With HSE06+D3, we obtain for antifluorite Li$_2$Se a unit cell dimension a of 5.805 Å. Experiment gives it a = 6.002 Å (antifluorite).

Calculations on Sr$_4$V$_2$O$_4$(Se$_2$O$_5$)(SeO$_3$)$_4$ (Fdd2) with LAK yield a unit cell dimension a of 12.231 Å, a unit cell dimension b of 25.414 Å and a c-axis lattice parameter of 12.911 Å. When it is measured, a = 12.158, b = 25.161 Å (single crystal, 296 K, single-crystal X-ray diffraction, on the paper's own axes).

With B3LYP, we obtain for SmCrO3 (Pnma) a unit cell dimension a of 5.588 Å, a unit cell dimension b of 7.701 Å and a c-axis lattice parameter of 5.388 Å. When it is measured, a = 3.86 Å (perovskite, pseudocubic cell, on the paper's own axes).

With OFR2, we obtain for B1 ThC a unit cell dimension a of 5.323 Å. Experimentally, it has a = 5.34 Å (fcc).

With revTPSS, we obtain for antifluorite Be$_2$B (Fm-3m) a unit cell dimension a of 4.558 Å. In the lab, Be2B (Fm-3m) shows a = 4.67 Å (cubic).

Calculations on tetragonal gamma-LiAlO$_2$ with DFT-LDA yield a unit cell dimension a of 5.102 Å and a c-axis lattice parameter of 6.168 Å. In the lab, it shows a = 5.169, c = 6.268 Å.

Calculations on B2 TiFe with vdW-DF-cx yield a unit cell dimension a of 2.919 Å. When it is measured, a = 2.976 Å (bcc).

Calculations on spinel CoCr2O4 (Fd-3m) with r2SCAN meta-GGA yield a unit cell dimension a of 8.314 Å. Measurements on it find a = 8.319 Å (spinel).

With revPBE, we obtain for fcc Pb a unit cell dimension a of 5.088 Å. Experimentally, it has a = 4.95 Å (cF4, 298 K).

Calculations on HoAu$_3$ (Pmmn) with MS2 yield a unit cell dimension a of 4.952 Å, a unit cell dimension b of 5.986 Å and a c-axis lattice parameter of 5.079 Å. Measurements on it find a = 4.966, b = 6.06, c = 5.086 Å (diffraction, on the paper's own axes).

Calculations on hexagonal VB$_2$ with r2SCAN+D3 yield a unit cell dimension a of 2.973 Å and a c-axis lattice parameter of 2.994 Å. In the lab, it shows a = 2.998, c = 3.056 Å (C32, V-rich).

With r2SCAN0, we obtain for α′-NaV$_2$O$_5$ a unit cell dimension a of 3.573 Å, a unit cell dimension b of 11.160 Å and a c-axis lattice parameter of 4.797 Å. Experiment gives it a = 3.611, b = 11.303, c = 4.753 Å (diffraction, on the paper's own axes).